First-principles data

chalcopyrite CdSiAs2 (space group I-42d) / HSE06+D3 / computed least direct gap: 1.69 eV / density: 5.24 g/cm³ / energy above competing phases: -45 meV/atom [experiment: band gap = 1.6 eV (chalcopyrite, 298 K), density = 5.12 g/cm³ (chalcopyrite, from lattice constants)]
SrAg2S2 (space group P-3m1, trigonal) / r²SCAN / volume: 22.3 Å³/atom
GeI2Cl2 (11-2) surface (space group C2/c, monoclinic) / r2SCAN+rVV10 (remark: perhaps lowered by a distortion) / surface energy: 0.10 J/m2
NaCaIrH6 (space group F-43m, cubic) / r²SCAN / shear modulus: 32 GPa / Young's modulus: 79 GPa
BaHf(BO3)2 (space group R-3c) / r²SCAN / volume: 13.0 Å³/atom [experiment: BaHf(BO3)2 (R3c): volume = 13.00 Å³/atom (295 K, diffraction)]
Cu2NiTeO6 (space group Ibca) / r2SCAN+U+rVV10 / volume: 10.8 Å³/atom
Na3AlTe3 (space group P21/c) / HSE / computed least direct gap: 2.99 eV
Sc2Ni2Sn (space group Cmmm), (130) surface, no spin / r²SCAN / surface energy: 1.49 J/m2
Tl2Ge2Se5 (space group C2/c, monoclinic) / GW (G₀W₀@HSE06) / computed band gap: 2.66 eV [experiment: Tl2Ge2Se5 (monoclinic): band gap = 2.0 eV]
Sr2Fe4GeP3 (space group P4mm, tetragonal) / r²SCAN / density: 5.15 g/cm³ / energy above competing phases: 60 meV/atom / cohesive energy: 4.25 eV/atom / states at Fermi level: 0.66 per eV per atom
La5SbTe5 (space group C2/m) / r2SCAN+rVV10 / magnetic moment: 0.00 μB/atom
GaSe2 (001) surface (space group P21/c, monoclinic) / r2SCAN+rVV10 / surface energy: 0.12 J/m2
calcite-type aluminum orthoborate / HSE / computed least direct gap: 8.07 eV
Zr6FeGa2 (space group P-62m) / r²SCAN / bulk modulus: 104 GPa
ordered Na0.75Li0.25S (space group P-6m2, hexagonal) / r2SCAN+rVV10 / magnetic moment: 0.00 μB/atom
CoIn2 (space group Fm-3m) / GGA-PBEsol / bulk modulus: 100 GPa